DFT results

crystal & symmetry & case & method & result & lab value \\
\hline
Li2RhAl & F-43m & +3.6% uniaxial strain along [110], other dimensions held & r2SCAN & mean distance to the closest neighbouring atom 2.568 Å; longest center-to-vertex distance in the Li coordination polyhedron 2.656 Å & - \\
wurtzite GaN & P63mc & - & PBE & average volume per atom 11.9 Å^3/atom & volume = 11.52 Å³/atom (diffraction) \\
orthorhombic SnPbHf$_{2}$O$_{6}$ & Amm2 & - & r2SCAN & average electron effective mass 0.36 m₀ & - \\
hexagonal MoN & P6$_{3}$/mmc & (0001) biaxial strain, ε = +1.6% & r2SCAN & average volume per atom 10.2 Å^3/atom & unstrained MoN (P63mc): volume = 10.01 Å³/atom (diffraction) \\
trigonal PbGe$_{5}$C$_{6}$ & P3m1 & - & GFN1-xTB (tight binding) & elastic Debye temperature θ$_{D}$ 525.2 K & - \\
trigonal CoPtAl & P3m1 & - & PET-OMat-S (machine-learned potential) & average volume per atom 13.6 Å^3/atom & - \\
TiSnTaS$_{6}$ & - & atomically thin sheet, in-plane ε$_{xx}$ = ε$_{yy}$ = +3.6% & r2SCAN & calculated energy band gap 0.00 eV & - \\
AlB2-type NbB$_{2}$ & P6/mmm & +0.5% strain applied along the [1$\bar{1}$00] axis & PBEsol & average volume per atom 9.1 Å^3/atom & - \\
tetragonal MoFeCuIn & P4mm & - & WC & magnetization M 0.53 Bohr magnetons per atom & - \\
monoclinic HfTa$_{2}$C$_{3}$ & C2/m & +1.5% strain applied along the [010] axis & PBE & lattice parameter a 5.524 Å; b-axis lattice constant 9.743 Å; length of lattice vector c 5.536 Å; density 13.64 g/cm3; mean distance to the closest neighbouring atom 2.251 Å; shortest Hf–X distance (X in the first shell) 2.281 Å & - \\
trigonal HgZn$_{7}$S$_{6}$Te$_{2}$ & P3m1 & - & Stillinger-Weber (force field) & single-crystal elastic constant C44 25.60 GPa; Hill-averaged Poisson ratio 0.346; polycrystalline P-wave velocity 5.405 km/s; transverse acoustic velocity v$_{T}$ in polycrystalline form 2.620 km/s; elastic Debye temperature θ$_{D}$ 309.2 K & - \\
hexagonal Co$_{6}$TiSiGe$_{5}$ & P6mm & -0.75% strain applied along the [0001] axis & PBEsol & average Poisson strain 0.221 % & - \\
orthorhombic ZnTiO$_{2}$Cl$_{2}$ & Pmm2 & in the unit cell of CdTiO$_{2}$Cl$_{2}$ & GW (G₀W₀@PBE) & calculated energy band gap 4.36 eV & - \\
tetragonal MnFePt$_{3}$Ni$_{3}$ & P$\bar{4}$m2 & - & PET-OMat-S (machine-learned potential) & G$_{Hill}$ 85.10 GPa; Hill-averaged Young's modulus 220.3 GPa; single-crystal elastic constant C11 248.7 GPa; single-crystal elastic constant C12 148.0 GPa; single-crystal elastic constant C13 138.4 GPa; single-crystal elastic constant C33 259.6 GPa & - \\
orthorhombic Y$_{2}$Ni$_{2}$O$_{5}$ & Pbam & - & PBE+U & formation energy -2.58 eV per atom & - \\
trigonal Al$_{4}$ZrC$_{4}$ & P$\bar{3}$m1 & -2% strain applied along the [1$\bar{1}$00] axis & PBE & average volume per atom 11.8 Å^3/atom & - \\
orthorhombic BaSrRu$_{2}$O$_{6}$ & Amm2 & +1.6% strain applied along the [100] axis & PBEsol & calculated energy band gap 0.00 eV & - \\
GdCr2Cu4Ge6 & Cmm2 & - & PBE+U & average volume per atom 15.2 Å^3/atom & - \\
NbNO & I41md & at 16 GPa & PBE & average volume per atom 12.3 Å^3/atom & NbNO (P21/c) at ambient pressure: volume = 10.65 Å³/atom (diffraction) \\
CuCoNiF6 & P42nm & - & r2SCAN & largest on-site spin moment 2.770 μB & - \\
hexagonal AlB$_{2}$N$_{2}$P & P$\bar{6}$m2 & under 2 GPa pressure & PBE+D3(BJ) & relative volume change -6.084 % & - \\
tetragonal VMoS$_{5}$ & I4mm & - & vdW-DF-C09 & formation energy -0.32 eV per atom & - \\
monoclinic ZrWMo$_{2}$N$_{4}$ & P2/m & +1.5% strain applied along the [010] axis & PET-MAD-S 1.6 (machine-learned potential) & strain-induced change in total energy 2.300 meV per atom; uniaxial tensile stress (negative in compression) 4.777 GPa & - \\
trigonal Au$_{2}$In$_{6}$Sn & P$\bar{3}$m1 & biaxially strained by +2.4% in the (0001) plane, cell otherwise fixed & r2SCAN & mean biaxial stress (tension positive) 2.691 GPa & - \\
NaCl-type NaBr & - & under 6 GPa pressure & RPBE & average electron effective mass 0.32 m₀ & - \\
monoclinic TiGe$_{3}$O$_{8}$ & C2/m & (010) biaxial strain, ε = +2% & r2SCAN & longest center-to-vertex distance in the O coordination polyhedron 2.020 Å; ε$_{⊥}$ (normal to the (010) plane) -1.192 % & - \\
LaSc2LuO6 & R3 & - & HSE06 & calculated smallest direct gap 6.148 eV & - \\
trigonal MoPtS$_{4}$ & P$\bar{3}$m1 & -1% strain applied along the [0001] axis & PBE+D3(BJ) & lattice parameter a 3.242 Å; length of lattice vector c 22.90 Å; density 6.682 g/cm3; mean distance to the closest neighbouring atom 2.420 Å; shortest Pt–X distance (X in the first shell) 2.405 Å; longest center-to-vertex distance in the Pt coordination polyhedron 2.448 Å & - \\
rhombohedral Cs$_{4}$MgAs$_{2}$Cl$_{12}$ & R$\bar{3}$m & (10$\bar{1}$0) biaxial strain, ε = +0.5% & MACE-MPA-0 (machine-learned potential) & strain-induced change in total energy 0.133 meV per atom; mean biaxial stress (tension positive) 0.132 GPa & - \\
monoclinic Ti$_{3}$Cr$_{2}$N$_{5}$ & C2/m & (010) biaxial strain, ε = +0.8% & PBE & magnetization M 0.42 Bohr magnetons per atom & - \\
tetragonal HfZrO$_{4}$ & I$\bar{4}$m2 & - & PET-OMat-S (machine-learned potential) & lowest optical phonon frequency at Γ (imaginary shown as negative) 128.5 cm⁻¹ & - \\
hexagonal TaP & P$\bar{6}$m2 & - & PBE & average volume per atom 15.9 Å^3/atom & - \\